DFT results

| formula | symmetry | method | remark | V/N [Å³/atom] | experimental value |
|---|---|---|---|---|---|
| Zn2SiO4 | I-42m | HSE | - | 12.5 | Zn2SiO4 (R-3): volume = 12.46 Å³/atom (diffraction) |
| Br3 Cl1 Fr1 K2 Rb1 | Pm | r²SCAN | - | 39.8 | - |
| nickel copper antimonide NiCu2Sb4 | C2/m | GGA-PBEsol | doubtful: the cells may differ in a second way, such as a distortion that only some of them made, so their differences needn't come from the stated change | 19.6 | - |
| Au4 I8 In1 K2 Tl1 | P222 | GGA-PBEsol | - | 36.3 | - |
| intermetallic YRhCd4 | F-43m | CAM-B3LYP | - | 20.3 | - |
| ReB2-type RuB2 | P63/mmc | GGA-PBEsol | - | 8.8 | RuB2 (Pmmn): volume = 8.97 Å³/atom (diffraction) |
| Ge2 Pb1 Rb2 Se4 | C2/m | GGA-PBEsol | - | 28.9 | - |
| intermetallic Y2IrNi | P21/m | PET-OMat-S (machine-learned potential) | - | 21.0 | - |
| F1 O7 Sb1 Ta2 | Cmmm | r²SCAN | - | 12.0 | - |
| Sc4ZrPd5 | P4/mmm | PET-MAD-S 1.6 (machine-learned potential) | - | 18.0 | - |
| Bi1 Sb3 Se1 Te5 | Imm2 | SevenNet-0 (machine-learned potential) | - | 32.3 | - |
| intermetallic SrLaIn | P63/mmc | r²SCAN+SOC | - | 34.7 | - |
| intermetallic YbPt3 | Pm-3m | PET-OMat-S (machine-learned potential) | - | 17.0 | volume = 16.39 Å³/atom (diffraction) |
| zirconium tungsten oxide ZrW2O8 | C2/m | GGA-PBEsol | doubtful | 17.0 | ZrW2O8 (P213): volume = 17.44 Å³/atom (diffraction) |
| Li2 Na3 O5 Sb1 | Cm | GGA-PBEsol | - | 12.1 | - |
| Sr3Mg2Au3Sn | Amm2 | GGA-PBEsol | - | 25.5 | - |
| intermetallic BaSr3Ca4Sn4 | Pm | r²SCAN | - | 35.9 | - |
| lithium gold hydride LiAuH2 | R-3m | r²SCAN | - | 10.7 | - |
| SmOF | Pnma | GGA-PBEsol | - | 12.9 | - |
| intermetallic Mo3MnRu2 | P4/mmm | MACE-MPA-0 (machine-learned potential) | - | 14.3 | - |
| intermetallic IrCu | C2/m | GGA-PBEsol | - | 12.9 | - |
| scandium hafnium titanium nitride Sc3HfTi4N8 | C2/m | SevenNet-0 (machine-learned potential) | - | 10.6 | - |
| intermetallic TiCoNiAl5 | I4mm | r²SCAN+rVV10 | - | 13.5 | - |
| intermetallic Ta2W2Ir | I4/mmm | GGA-PBEsol | doubtful: it relaxed to a cell whose proportions differ from the given one's by over 8% | 16.1 | - |